{"compound": "trigonal Li₂FCl(112̄0)", "space_group": "P3m1", "system": "film thickness 14.2 Å", "method": "optB88-vdW", "ionisation energy [eV]": 7.5}
{"compound": "trigonal TiTaWN₃", "space_group": "P3m1", "method": "DFT-PBEsol", "density of states within about 0.4 eV of the Fermi energy [states/eV per atom]": 0.278}
{"compound": "orthorhombic CuInSTe", "space_group": "I2₁2₁2₁", "method": "DFT-PBE", "E_f [eV per atom]": -0.3}
{"compound": "titanium digermanide (TiGe₂)", "system": "(001) film, approximately 11 Å thick, with Nb on the outermost Ti sites", "method": "DFT-PBEsol", "electron work function [eV]": 4.2}
{"compound": "tetragonal columbium carbide (NbC)", "space_group": "I4/mmm", "system": "phosphorus on the carbon site, biaxial ε∥ = +1.6% on (001), doping level 1/16", "method": "vdW-DF-C09", "density of states within about 0.4 eV of the Fermi energy [states/eV per atom]": 0.349}
{"compound": "ilmenite nickel titanium trioxide", "space_group": "R3̄", "system": "neutral titanium vacancy, supercell size: 40 atoms", "method": "DFT-r2SCAN", "remark": "not the ground state; doubtful", "calculated largest spacing between adjacent energy levels near the Fermi level [eV]": 0.601}
{"compound": "TiNiSi₂", "system": "(100) film, film thickness ~8 Å, plane indexed on the ordered lattice, Hf replacing the outermost Ti atoms", "method": "DFT-PBE", "average nearest-neighbor distance [Å]": 2.416, "distance between the outermost atomic planes [Å]": 6.085, "nearest-neighbour separation between a substitutional atom and the host film [Å]": 2.601}
{"compound": "ε-Ti2N", "space_group": "P42/mnm", "method": "DFT-PBE", "average volume per atom [Å³/atom]": 12, "experiment": "volume = 12.37 Å³/atom (diffraction)"}
{"compound": "orthorhombic Sb₂AsClBr₂", "space_group": "Pmn2₁", "method": "MACE-MPA-0+D3(BJ) (machine-learned potential)", "remark": "doubtful: the cell's symmetry or starting geometry may have kept it from a lower structure", "E_f [eV per atom]": -0.5}
{"compound": "orthorhombic TiMoSe₄", "space_group": "Pmma", "system": "sheet, 1 monolayer", "method": "PBE+D3(BJ)", "energy of cleavage [J m-2]": 0.6}
{"compound": "tetragonal LiAlSi(001)", "space_group": "P4/nmm", "system": "film thickness 19.9 Å", "method": "DFT-PBEsol", "average nearest-neighbor distance [Å]": 2.607, "film thickness t from the outermost nuclear positions [Å]": 17.70, "minimum nearest-neighbour distance [Å]": 2.542}
{"compound": "rhombohedral MgScAlO₄(112̄0)", "space_group": "R3m", "system": "film thickness 8.2 Å", "method": "revPBE", "remark": "doubtful: it includes the strain energy of another functional's geometry", "surface energy σ [J m-2]": 1.2}